Computed values

compound & space group & theory & result & measured \\
\hline
monoclinic Sr$_2$Pa$_2$O$_7$ & P2$_1$, #4 & r²SCAN & shear modulus of elasticity 46 GPa; Young's modulus (Y) 115 GPa & - \\
rhombohedral ordered Rb$_{0.5}$Na$_{1.5}$O & R-3m, #166 & r2SCAN+rVV10 & ΔE$_f$ -1.3 eV atom⁻¹ & - \\
V4CoNi3Cu4 & P-1 & r²SCAN & ΔE$_f$ -0.1 eV atom⁻¹ & - \\
trigonal HfAl$_2$Ge$_2$ & P-3m1, #164 & r²SCAN & density 6.72 g/cc; energy relative to competing phases 187 meV per atom; cohesive energy per atom 4.42 eV atom⁻¹; DOS at the Fermi level 0.19 per eV per atom & - \\
Ni5O8 & R-3m & r2SCAN+U+rVV10 & calculated bandgap 0.9 eV & - \\
trigonal Pt$_8$Pb & P-31m, #162 & r²SCAN & calculated bandgap 0.0 eV & - \\
Ni3Sb & I4/mmm & r²SCAN & atomic volume 13 Å^3/atom & Ni3Sb (Pmmn): volume 13.02 Å³/atom (diffraction) \\
Ru4Ta5O18 & P42/mnm & r²SCAN & ΔE$_f$ -2.3 eV atom⁻¹ & - \\
triclinic Bi$_{15}$CuTi$_{15}$MoO$_{56}$ & P1, #1 & r²SCAN & density 7.19 g/cc; energy relative to competing phases 22 meV per atom; cohesive energy per atom 5.47 eV atom⁻¹ & - \\
orthorhombic Ti$_3$Ni$_2$Si$_3$ & Cmcm, #63 & r²SCAN & shear modulus of elasticity 92 GPa; Young's modulus (Y) 236 GPa & - \\
hexagonal Ti$_6$C$_4$Sb$_3$(0001) & P-6m2, #187 & r²SCAN & work function Φ 4.7 eV & - \\
orthorhombic Ag$_{12}$Cu$_4$SbBr$_{15}$(100) & Fmm2, #42 & r²SCAN & surface energy per unit area 0.0 J/m² & - \\